First-principles data

Within rev-vdW-DF2, the (0001) surface of rhombohedral Mg3Ni2In2 [R-3m] (13.9 Å thick) is found to have an electronic density of states near the Fermi level (within about 0.2 eV) of 0.412 states/eV per atom.
The (100) surface of Ni3Al2 [Fdd2] (4.2 Å film) was studied in r²SCAN, where its electronic density of states near the Fermi level (within about 0.2 eV) equals 0.880 states/eV per atom.
hexagonal Mn4AlSnC2 [P-6m2] was studied in HSE06 (remark: not the ground state), where its electronic density of states near the Fermi level (within about 0.2 eV) equals 0.344 states/eV per atom, its spin polarization near EF equals -9.10 % and its largest atomic spin magnetic moment equals 2.906 Bohr magnetons.
The (100) surface of tetragonal TaCo4Ga3 [I4/mmm] (4.1 Å thick) was studied in PBEsol+SOC, where its electronic density of states near the Fermi level (within about 0.2 eV) equals 1.069 states/eV per atom and its largest atomic spin magnetic moment equals 0.033 Bohr magnetons.
Within GGA-PBEsol, a (100)-oriented film of MgAg2Cu (approximately 10 Å in thickness, {110}-oriented in the parent tetragonal frame, cadmium in place of the outermost silver) is found to have an electronic density of states near the Fermi level (within about 0.2 eV) of 0.309 states/eV per atom.
Within rMS-RPBEl, FeAl [Imma] is found to have an electronic density of states near the Fermi level (within about 0.2 eV) of 0.708 states/eV per atom, a mean Fermi speed of 3.156 10⁵ m/s, a spin polarization near EF of -55.07 % and a largest atomic spin magnetic moment of 2.170 Bohr magnetons. Measurements on FeAl (Pm-3m) find an ordered moment of 0 μB (for Fe).
orthorhombic Zr3Pt3ZnAl2 [Amm2] was studied in r2SCAN+SOC, where its electronic density of states near the Fermi level (within about 0.2 eV) equals 0.478 states/eV per atom.
The (10-10) surface of trigonal Mg6Pt2Ag [P-3m1] (15.9 Å thick) was studied in GGA-PBEsol, where its electronic density of states near the Fermi level (within about 0.2 eV) equals 0.337 states/eV per atom.
Within GGA-PBEsol, the (010) surface of monoclinic Au3InAl [P21/m] (4.3 Å thick) is found to have an electronic density of states near the Fermi level (within about 0.2 eV) of 0.530 states/eV per atom.
Within r²SCAN, the (110) surface of tetragonal Sc2HfIn3 [P4/mmm] (8.9 Å thick) is found to have an electronic density of states near the Fermi level (within about 0.2 eV) of 0.863 states/eV per atom.
The (110) surface of tetragonal AuCu4 [I4/m] (16.5 Å thick) was studied in r²SCAN, where its electronic density of states near the Fermi level (within about 0.2 eV) equals 0.288 states/eV per atom.
Within r²SCAN, the (001) surface of orthorhombic GaAl2PAs2 [Immm] (22.7 Å thick) is found to have an electronic density of states near the Fermi level (within about 0.2 eV) of 0.339 states/eV per atom.
hexagonal Hf3RhPd2Al3 [P-62m] was studied in HSE06, where its electronic density of states near the Fermi level (within about 0.2 eV) equals 0.416 states/eV per atom.
Within GGA-PBEsol, a (110)-oriented film of CrRuIrGa (approximately 10 Å thick) (remark: not the ground state) is found to have an electronic density of states near the Fermi level (within about 0.2 eV) of 1.008 states/eV per atom, a spin polarization near EF of 49.30 % and a largest atomic spin magnetic moment of 2.175 Bohr magnetons.
The (110) surface of tetragonal Ni3CuAl2 [P4/mmm] (4.1 Å thick) was studied in LDA, where its electronic density of states near the Fermi level (within about 0.2 eV) equals 0.541 states/eV per atom.
Within optB88-vdW, the (11-20) surface of HfIrGe [P63mc] (10.6 Å film) (remark: doubtful: the cells may differ in a second way, such as a distortion that only some of them made, so their differences needn't come from the stated change) is found to have an electronic density of states near the Fermi level (within about 0.2 eV) of 0.314 states/eV per atom.
Within LDA, a freestanding sheet of monoclinic Ti2Sn3S6Se4 [C2/m] (2-layer) is found to have an electronic density of states near the Fermi level (within about 0.2 eV) of 0.179 states/eV per atom.
Within r²SCAN, Pd5Sn [Cmmm] is found to have an electronic density of states near the Fermi level (within about 0.2 eV) of 0.568 states/eV per atom.
Within AM05, the (10-10) surface of hexagonal La3Pt2In3 [P-62m] (13.5 Å thick) is found to have an electronic density of states near the Fermi level (within about 0.2 eV) of 0.688 states/eV per atom.
Within LDA, the (11-20) surface of hexagonal Nb4GeC2Sb [P-6m2] (8.2 Å thick) is found to have an electronic density of states near the Fermi level (within about 0.2 eV) of 0.699 states/eV per atom.
Within r²SCAN, the (11-20) surface of rhombohedral Ge2Te3 [R-3m] (10.1 Å thick) is found to have an electronic density of states near the Fermi level (within about 0.2 eV) of 0.205 states/eV per atom.
Within r²SCAN, tetragonal ZrPdAg [I4mm] is found to have an electronic density of states near the Fermi level (within about 0.2 eV) of 0.427 states/eV per atom and a mean Fermi speed of 4.893 10⁵ m/s.
Within LDA, the (11-20) surface of hexagonal Hf2CSi [P63/mmc] (8.1 Å thick) (remark: doubtful) is found to have an electronic density of states near the Fermi level (within about 0.2 eV) of 0.588 states/eV per atom.
The (100) surface of tetragonal LaBi3 [I4/mmm] (11.8 Å thick) was studied in LDA, where its electronic density of states near the Fermi level (within about 0.2 eV) equals 0.621 states/eV per atom.
Within WC, the (001) surface of SrNi2In2 [C2/m] (9.6 Å film) (remark: doubtful) is found to have an electronic density of states near the Fermi level (within about 0.2 eV) of 0.787 states/eV per atom.
Within r²SCAN, the (101) surface of tetragonal FeSn4 [P4/mcc] (6.4 Å thick) is found to have an electronic density of states near the Fermi level (within about 0.2 eV) of 0.509 states/eV per atom, a spin polarization near EF of -17.23 % and a largest atomic spin magnetic moment of 2.365 Bohr magnetons.
Within r²SCAN, the (110) surface of orthorhombic TiNbSi4 [F222] (4.1 Å thick) (remark: doubtful) is found to have an electronic density of states near the Fermi level (within about 0.2 eV) of 0.672 states/eV per atom.
rhombohedral vanadium aluminum carbide [R3m] was studied in HSE06, where its electronic density of states near the Fermi level (within about 0.2 eV) equals 0.425 states/eV per atom and its mean Fermi speed equals 4.191 10⁵ m/s.
Within GGA-PBEsol, the (100) surface of monoclinic Ta4W3Mo4 [C2/m] (14.3 Å thick) is found to have an electronic density of states near the Fermi level (within about 0.2 eV) of 0.756 states/eV per atom.
The (0001) surface of rhombohedral TiZn6 [R-3m] (13.8 Å thick) was studied in BEEF-vdW, where its electronic density of states near the Fermi level (within about 0.2 eV) equals 0.506 states/eV per atom.
The (0001) surface of rhombohedral diindium tritelluride [R-3c] (13.3 Å thick) was studied in LDA, where its electronic density of states near the Fermi level (within about 0.2 eV) equals 0.430 states/eV per atom.
Within HSE06, tetragonal NiAu2In [I4/mmm] is found to have an electronic density of states near the Fermi level (within about 0.2 eV) of 0.336 states/eV per atom and a mean Fermi speed of 11.22 10⁵ m/s.